First-principles data

| Compound | Symmetry | Case | Functional | Remark | Result | lab value |
|---|---|---|---|---|---|---|
| monoclinic Sb$_4$SeTe$_5$(0 1 0) slab | #12 | 8.5 Å film | MS2 | - | ionization energy 4.86 eV | - |
| ilmenite ZnSnO$_3$ | - | - | PBE | - | highest zone-centre vibration of the computed cell 583.7 cm⁻¹ | - |
| rhombohedral NiCoO$_2$(11$\bar{2}$0) slab | #166 | 5.6 Å film | PBE | - | density of states within about 0.2 eV of the Fermi level 0.818 states/eV per atom | - |
| Zr2NbCN2 | Cm | - | PBEsol | - | mean distance from C to its 5 nearest neighbours 2.229 Å | - |
| O1-NiO$_2$ | #164 | - | HSE03 | - | calculated widest gap near the Fermi level 2.149 eV; calculated gap between filled and empty levels 2.149 eV | - |
| C49 TiSi$_2$ | - | - | PBE | - | formation energy -0.56 eV/atom | TiSi2 (Fddd): formation enthalpy -170 kJ/mol (give or take 0.029, by high-temperature calorimetry) |
| rhombohedral Li$_2$TaNbO$_6$ | #146 | - | HSE06@PBE | - | calculated widest gap near the Fermi level 6.031 eV; calculated gap between filled and empty levels 6.031 eV | - |
| MgCu2-type ZrV$_2$ | - | - | SCAN | - | density of states within about 0.4 eV of the Fermi level 1.930 states/eV per atom | - |
| Ga6Te5Se | - | sheet | PBE | doubtful: the cell and its end members may not have kept one structure | energy of mixing from GaSe and GaTe as such sheets 5.270 meV/atom | - |
| InGaAlAs$_3$ | - | (100) thin film, about 8 Å thick ({100} on the underlying tetragonal axes), with Sb for the outermost As | LDA | - | electron affinity 4.03 eV | - |
| hexagonal NaAgSn | #194 | aluminum substituting for tin (Al$_\text{Sn}$), 1 in 12 | PET-OMat-S (machine-learned potential) | - | substitution energy 0.55 eV | - |
| monoclinic Ga$_5$As$_3$Sb$_2$ | #8 | - | PBE | - | lattice constant a 13.92 Å; lattice constant b 4.209 Å; lattice constant c 10.30 Å; density 5.163 g/cm³; mean distance to the nearest neighbour 2.536 Å; β of the conventional cell 119.5 ° | - |
| orthorhombic LiTaO$_3$(0 1 0) slab | #63 | 3.8 Å film | PW91 | - | work function 5.57 eV | - |
| trigonal GeSi$_3$C$_3$Sn | #156 | gallium substituting for germanium (Ga$_\text{Ge}$), 1 in 4 | TPSS | doubtful | density of states within about 0.4 eV of the Fermi level 0.135 states/eV per atom | - |
| monoclinic Mo$_2$S$_3$Se | #8 | two-dimensional crystal, 2 layers | r2SCAN+D3(BJ) | doubtful | electron affinity 4.04 eV | - |
| rhombohedral Sb$_2$Se$_2$Te | #166 | germanium substituting for antimony (Ge$_\text{Sb}$), under +3% of biaxial strain in the (0001) plane (on the ordered crystal's own axes), 1 in 14 | PBE+D3 | doubtful: it includes the strain energy of another functional's geometry | substitution energy 0.21 eV | - |
| trigonal SnSi$_4$C$_5$ | #156 | bismuth substituting for tin (Bi$_\text{Sn}$), 1 in 4 | r2SCAN | doubtful: it includes the strain energy of another functional's geometry | substitution energy 3.28 eV | - |
| triclinic Hf$_2$CN | #2 | chlorine substituting for carbon (Cl$_\text{C}$), 1 in 8 | r2SCAN | - | density of states within about 0.4 eV of the Fermi level 0.240 states/eV per atom | - |
| monoclinic InGa$_2$Se$_2$S | #8 | two-dimensional crystal, 1 layer | PBE0@PBE | - | calculated band gap 3.36 eV | - |
| monoclinic Cs$_2$Hg$_2$Sb$_2$Se$_3$S$_3$ | #8 | - | LAK | doubtful: it includes the strain energy of another functional's geometry | formation energy -0.45 eV/atom | - |
| tetragonal Y$_7$ScIn$_4$N$_{12}$ | #139 | - | r2SCAN | - | hole mass (harmonic mean over directions) 0.358 m_e; energy of mixing from Sc2InN3 and Y2InN3 in the P4/mmm structure 16.19 meV/atom | - |
| orthorhombic Y$_2$PBrCl$_2$ | #47 | - | MACE-MPA-0 (machine-learned potential) | - | formation energy -1.79 eV/atom | - |
| monoclinic ZrSnS$_4$ | #10 | two-dimensional crystal, 1 layer | PBEsol | - | ionization energy 6.50 eV | - |
| wurtzite CdSe(11$\bar{2}$0) slab | #186 | 4.3 Å film | r2SCAN | - | ionization energy 6.17 eV | CdSe (wurtzite, P63mc): ionisation energy 6.5 eV |
| Ag4Pb2HfSnSe8 | C2 | - | PBEsol | - | mean electron effective mass 0.60 m_e | - |
| monoclinic In$_2$Al$_3$As$_5$ | #8 | neutral indium vacancy (V$_\text{In}$), 30-atom cell | revTPSS | doubtful: the moment doesn't fit the electron count, so bands are partly filled on this k-mesh | net spin moment of the cell 0.512 μB; largest spin moment on one atom 0.106 μB | - |
| hexagonal diamond Sn(0001) slab | #194 | 7.7 Å film, hydrogen-capped | PBE | - | electron affinity 4.58 eV | - |
| L12 ScIn3 | Pm-3m | (111) surface, 10.3 Å film | PBEsol | - | surface energy 0.73 J/m2 | - |
| orthorhombic HfTiSi$_4$(0 1 0) slab | #38 | 5.4 Å film | PET-OMat-S (machine-learned potential) | - | surface energy 1.91 J/m2 | - |
| monoclinic Sn$_3$S$_2$Se$_4$ | #8 | - | PET-OMat-S+D3(BJ) (machine-learned potential) | - | shear modulus (Hill average) 18.57 GPa; Young's modulus (Hill average) 47.32 GPa; Poisson's ratio (Hill average) 0.274 | - |
| monoclinic MgGeO$_3$ | #12 | - | PBE | - | formation energy -2.00 eV/atom | MgGeO3 (phase not stated): formation enthalpy -1208.3 kJ/mol (298 K) |
| TiAu | - | (110) thin film, about 7 Å thick, with Pt for the outermost Au | PBEsol | - | mean distance to the nearest neighbour 2.612 Å; height between the outermost atoms 5.632 Å; distance from a replaced site to the nearest atom of the rest of the film 2.470 Å | - |